[EV93] FeBr₂ (space group C2/m, #12) (remark: not the ground state): magnetization M = 0.0 μ_B/atom [measured: FeBr2 (P-3m1): saturation moment per atom = 1.416 μB (in a saturating field, 4.2 K, magnetization above the metamagnetic transition at 3.15 T)]